Simulation summary

ScVCo2Sb2 in Pmn21 / HSE06 / electronic permittivity: 17.9 / refractive index: 4.23 / birefringence: 0.018 / reflectance below the gap: 0.382 / electronic polarisability: 20.8 Å³ per formula unit
CaMn2As2 in P-3m1 / r2SCAN / highest phonon frequency: 261 cm-1 / highest longitudinal phonon frequency at gamma: 261 cm-1 / mean phonon frequency: 163 cm-1 / Debye temperature of the mean phonon frequency: 313 K / widest phonon gap: 0 cm-1 / zero point energy: 30.3 meV/atom; vs experiment: Debye temperature 297 K (trigonal CaAl2Si2-type, single crystal, calorimetric, heat capacity)
Li2BaSi in Pmmn / r²SCAN+SOC (remark: The undoped crystal's own electrons and holes change the coefficient by 10 μV/K or more up to 10²⁰ per cm³ at 300 K, up to 10²⁰ at 600 K and up to 10²⁰ at 900 K, and the second set's often at heavier doping and lower temperature too. Those values hang on the overlap, and on giving electrons and holes the same relaxation time. r2SCAN can close a real gap. HSE06 gives these bands no gap) / undoped conductivity over relaxation time (c, 300 K): 11 ×10¹⁸ per Ω m s / undoped conductivity over relaxation time (c, 600 K): 12 ×10¹⁸ per Ω m s / undoped conductivity over relaxation time (c, 900 K): 14 ×10¹⁸ per Ω m s
Ni(BF4)2 in C2/c / r²SCAN+U+rVV10 / highest phonon frequency: 1331 cm-1 / highest longitudinal phonon frequency at gamma: 1331 cm-1 / mean phonon frequency: 456 cm-1 / Debye temperature of the mean phonon frequency: 875 K / widest phonon gap: 159 cm-1 / zero point energy: 84.8 meV/atom
Ge3Sb4O12 in I-43d, hole transport / HSE06+SOC / Seebeck coefficient at 900 K (doping 1e+18 per cm³): 768 μV/K / Seebeck coefficient at 900 K (doping 1e+19 per cm³): 569 μV/K / Seebeck coefficient at 900 K (doping 1e+20 per cm³): 371 μV/K / Seebeck coefficient at 900 K (doping 1e+21 per cm³): 172 μV/K
Ru2Si3 in Pbcn / r2SCAN / rms displacement at 298 K (Ru, a): 0.050 Å / rms displacement at 298 K (Ru, b): 0.052 Å / rms displacement at 298 K (Ru, c): 0.048 Å / rms displacement at 298 K (Si, a): 0.085 Å / rms displacement at 298 K (Si, b): 0.088 Å / rms displacement at 298 K (Si, c): 0.069 Å
Tm(HCO2)3 in R3m / r2SCAN / electron Frohlich coupling: 4.01 / electron polaron binding: 210 meV / electron polaron mass: 3.3 m_e / hole Frohlich coupling: 6.68 / mean longitudinal polar phonon: 50 meV
C4H4CuN4O6 in Pmna / r²SCAN+rVV10 and HSE06 / highest polar longitudinal frequency: 3215 cm-1
BaSi in Cmcm / HSE06+SOC / undoped Seebeck coefficient with scattering by density of states (300 K): 32 μV/K / undoped Seebeck coefficient with scattering by density of states (600 K): 48 μV/K / undoped Seebeck coefficient with scattering by density of states (900 K): 49 μV/K
ordered W0.75Mo0.25Se1.5S0.5 in P3m1, at 600 K / r²SCAN+rVV10 / frequency below which heat is carried in 100 nm grains (50%): 90 cm-1 / frequency below which heat is carried in 100 nm grains (90%): 135 cm-1
SnTaO3 in C2, conduction-band electrons / HSE06+SOC / Seebeck coefficient at 900 K (doping 1e+18 per cm³): -84 μV/K / Seebeck coefficient at 900 K (doping 1e+19 per cm³): -101 μV/K / Seebeck coefficient at 900 K (doping 1e+20 per cm³): -87 μV/K
USiO4 in I4_1/amd / HSE06 / electronic permittivity: 3.81 / refractive index: 1.95 / birefringence: 0.004 / reflectance below the gap: 0.104 / electronic polarisability: 8.87 Å³ per formula unit; vs experiment: refractive index 1.83 (coffinite, at 589 nm, average index, synthetic)